Computed values

Formula; Symmetry; Case; Functional; Remark; Result; measured
Li₄PdCrO₆; C2, #5; -; r2SCAN+rVV10; -; volume 8.6 Å^3/atom; -
VMoC; P3m1, #156; (011̄1) facet; DFT-r2SCAN; -; surface formation energy 2.36 J/m2; -
Ta2GeC; P63/mmc; (0001) surface; DFT-r2SCAN; -; H adsorption energy (r2SCAN) -1.21 eV; -
AgZn₂BO₄; I4̄2m, #121; -; evGW0; -; calculated energy gap 2.76 eV; -
RbYS2; R-3m; (10-14) surface; DFT-r2SCAN; -; E_vac − E_VBM 4.76 eV; -
InGa7As8; F-43m; interstitial Na; the study of a defect (r2SCAN, against HSE06's band edges); -; "E_f(defect) at EF = (EV + EC)/2 for the most favorable chemical potentials 1.03 eV; formation energy of the interstitial with the Fermi level at midgap, referenced to the pure element 0.33 eV"; -
Hf₂Ti₃Si₄; P2₁/c, #14; sulfur at an interstitial site; DFT-r2SCAN; -; "S binding energy (one added atom) -1.76 eV; volume change on inserting one S atom 17.6 Å3; S-induced change in net cell magnetic moment (one atom added) 0.00 μB"; -
TiTe₅; Cmcm, #63; -; rev-vdW-DF2; -; "D_calc 6.03 g/cm³; energy relative to competing phases 9 meV per atom; density of states at the Fermi level 0.21 per eV per atom"; -
Cu₂PS₄; I4̄, #82; (0 0 1) facet; DFT-r2SCAN; -; surface formation energy 0.43 J/m2; -
CaMgFe2Ti2(PO4)6; R3; -; r2SCAN+U; -; formation energy per atom -2.69 eV per atom; -
CaCo₂Si₃; Cmcm, #63; -; DFT-r2SCAN; -; average energy of a set of vacancies 1.26 eV; -
Ho₅InTe₄; I4/m, #87; -; r2SCAN+rVV10; -; volume 28.7 Å^3/atom; -
VI₂Br; C2/m, #12; -; r2SCAN+rVV10; the magnetic order is undecided; "max. atomic moment 1.91 μB; net magnetization 0.18 T; ferromagnetic stabilization energy relative to the lowest competing magnetic order 0.0 meV per magnetic atom"; -
TmAuW₂O₈; Pmmn, #59; NM calculation; DFT-HSE06; -; volume 18.2 Å^3/atom; -
beta-Eu₂SiO₄; -; -; DFT-r2SCAN; -; calculated energy gap 0.56 eV; band gap 2.5 eV (295 K, optical absorption edge)
TaPtTe₅; Cmcm, #63; -; r2SCAN+D4; -; volume 28.5 Å^3/atom; -
Zr₂PtSi₂; Immm, #71; (1 1 2) facet; DFT-r2SCAN; -; WF 4.27 eV; -
Fe₂Co₅Si; P4/mmm, #123; -; DFT-r2SCAN; -; "D_calc 8.14 g/cm³; energy relative to competing phases 35 meV per atom; cohesive energy (E_coh) 4.93 eV per atom; density of states at the Fermi level 0.69 per eV per atom"; -
CaSc₄Rh₅; P4/mmm, #123; -; DFT-r2SCAN; -; volume 17.1 Å^3/atom; -
KAgTeS₃; P2₁/c, #14; -; r2SCAN+rVV10; -; "D_calc 3.96 g/cm³; energy relative to competing phases -10 meV per atom; cohesive energy (E_coh) 3.13 eV per atom"; -
CaTe₂O₅; P2₁/c, #14; -; DFT-HSE06; -; "calculated direct band gap 4.82 eV; calculated band gap in the presence of spin-orbit coupling 4.70 eV"; -
Ga₂AlN₃; Cmc2₁, #36; -; DFT-HSE06; -; calculated direct band gap 4.06 eV; Ga2AlN3 (alloy, P63mc): band gap 4.09 eV (film, photoluminescence peak)
Pr2Ir3Ge5; Ibam; -; DFT-r2SCAN; -; formation energy per atom -0.81 eV per atom; -
wurtz-kesterite Li₂ZnSnS₄; -; -; r2SCAN's bands and phonons, by Fröhlich's formula; -; Fröhlich coupling constant α of the more strongly coupled carrier (r2SCAN phonons) 1.5; -
AgCuCdSnSe4; I-4; -; DFT-r2SCAN; -; net magnetization 0.00 μ_B/atom; -
PrTeSe₂; Cmcm, #63; -; r2SCAN+D4; 4f moments left out; net magnetization 0.00 μ_B/atom; -
RaNb₂O₆; P2₁/c, #14; (0 0 1) facet; DFT-r2SCAN; -; E_vac − E_VBM 5.73 eV; -
K₃I₂Br; P3̄m1, #164; -; DFT-r2SCAN; -; bulk elastic modulus 13 GPa; -
full-Heusler Sr₂AuBi; -; (3 3 1) facet; DFT-r2SCAN; -; surface formation energy 0.54 J/m2; -
Ag₄₀TiSi₇O₃₂; Cm, #8; -; r2SCANh; -; formation energy per atom -1.01 eV per atom; -
TiNi₂Rh; P4/mmm, #123; -; DFT-r2SCAN; -; "shear modulus G 113 GPa; tensile modulus 290 GPa"; -
β-Ag₂MoO₄; -; -; an optimally tuned hybrid (PBE-based); -; "tuned fraction of short-range exact exchange 40.2 %; spread of the Wannier function used for tuning 0.76 Å²"; -